Computed values

When half-Heusler LiCdP [F-43m, no. 216] is calculated with optB86b-vdW, the cell volume per atom is 18.8 Å3/atom. We ran LAK on spinel CdCr2S4 [Fd-3m] and found that its lattice parameter a is 10.425 Å. When it is measured, a = 10.21 Å (spinel). When CsCl-type ScAg is calculated with BLYP, the formation energy is -0.33 eV/atom. In experiments on it, the formation enthalpy is -0.272 eV/atom. We ran AM05 on TmZn [Pm-3m] and found that its lattice parameter a is 3.465 Å. As measured, TmZn (Pm-3m) has a = 3.514 Å (diffraction). When rutile NiF2 [P42/mnm] is calculated with r2SCAN+U, the P-wave velocity is 6.16 km s⁻¹, the transverse elastic wave velocity is 2.99 km s⁻¹ and the characteristic Debye temperature Θ is 436 K. Measurements on it find a longitudinal speed of sound of 6.147 km/s (rutile, 300 K, isotropic Hill average from single-crystal elastic constants, ultrasonic pulse), a transverse speed of sound of 3.088 km/s (rutile, 300 K, isotropic Hill average from single-crystal elastic constants, ultrasonic pulse) and a Debye temperature of 459 K (single crystal, from elastic constants). We ran rVV10 on rock-salt yttrium monosulfide and found that its formation energy is -2.07 eV/atom. We ran G₀W₀@PBE on ferroelectric LiTaO3 [R3c] (on the r2SCAN structure) and found that its calculated E_g (direct) is 5.71 eV. Experimentally, LiTaO3 (R3c) has a smallest direct gap of 4.9 eV (298 K). When D03 trimanganese silicide is calculated with OFR2, the formation energy is -0.35 eV/atom. In experiments on Mn3Si (Fm-3m), the formation enthalpy is -103 kJ/mol (298 K). When Tl4Nb2S11 [P-1] is calculated with OFR2, the cell volume per atom is 25.5 Å3/atom. Experiment gives it a volume of 25.44 Å³/atom (diffraction). We ran BLYP on monoclinic cerium phosphate [P2_1/c, no. 14] and found that its calculated E_g (direct) is 0.32 eV. When hcp dysprosium [P6_3/mmc, no. 194] is calculated with vdW-DF3-opt2, the elastic modulus C33 is 89.8 GPa, the elastic modulus C44 is 24.3 GPa and the elastic modulus C66 is 26.0 GPa. Experimentally, Dy (P63/mmc) has a C33 of 78.6 GPa (295 K, measured values compiled by Hearmon), a C44 of 24.3 GPa (hcp, single crystal, 298 K) and a C66 of 26.4 GPa (hexagonal, single crystal, 4.2 K). When spinel Sn3N4 [Fd-3m] is calculated with DFT-PBE, the lattice parameter a is 9.136 Å. Measurements on it find a = 9.037 Å (powder, neutron diffraction). We ran r2SCAN+D3, with HSE06's ε∞ on rutile-type manganese(II) fluoride (remark: D3 may have made this false) and found that its ε(0) is 7.6. We ran DFT (LDA) on calcium metagermanate perovskite [Pnma, no. 62] and found that its elastic modulus C33 is 340 GPa, its elastic modulus C44 is 126 GPa and its elastic modulus C66 is 145 GPa. When gadolinium aluminate perovskite [Pnma, no. 62] is calculated with r2SCAN+D4, the polycrystalline shear modulus G is 125 GPa, the orientation-averaged Young's modulus is 312 GPa, the isotropic Poisson's ratio is 0.248, the elastic modulus C11 is 312 GPa, the elastic modulus C12 is 126 GPa and the elastic modulus C13 is 124 GPa. When it is measured, the shear modulus is 120 GPa (perovskite, isotropic aggregate value). When spinel zinc chromite is calculated with HSEsol, the spin magnetic moment μ_S on the chromium atom is 2.42 μB. We ran r2SCANh on orthorhombic tantalum(V) nitride [Cmcm, no. 63] and found that its lattice parameter a is 3.863 Å, its lattice constant b is 10.246 Å and its lattice parameter c is 10.281 Å. Experiment gives it a = 3.893, b = 10.264, c = 10.264 Å (diffraction, on the paper's own axes). We ran r2SCANh on tetragonal cobalt tantalate [P4_2/mnm, no. 136] and found that its calculated E_g is 3.33 eV. Experiment gives it a band gap of 3.22 eV (trirutile, powder, UV-Vis diffuse reflectance). We ran r2SCAN+rVV10 on ceria (CeO2) [Fm-3m] and found that its formation energy is -3.77 eV/atom. When it is measured, the formation enthalpy is -1090.4 kJ/mol, or -3.7671 eV/atom (cubic, 298 K). When α-gadolinium is calculated with BEEF-vdW, the bulk elastic modulus is 33 GPa. Measurements on Gd (P63/mmc) find a bulk modulus of 37.9 GPa (α, 298 K). We ran DFT-HSE06 on Tl2CeP2S7 [P21/c] and found that its calculated E_g is 3.26 eV. We ran HSE06, corrected for spin-orbit coupling on ZnWO4 [P2/c] and found that its formation energy is -1.95 eV/atom. Measurements on it find a formation enthalpy of -293 kcal/mol, or -2.12 eV/atom (298 K). When orthorhombic RbCuZrS3 [Cmcm, no. 63] (at the r²SCAN equilibrium geometry) is calculated with DD-r2SCANH with spin-orbit coupling, the calculated E_g (direct) is 1.71 eV. Experimentally, it has a band gap of 1.44 eV (diffuse reflectance). We ran PBE+U on orthorhombic BaCoF4 [Cmc2_1, no. 36] and found that its formation energy is -3.27 eV/atom.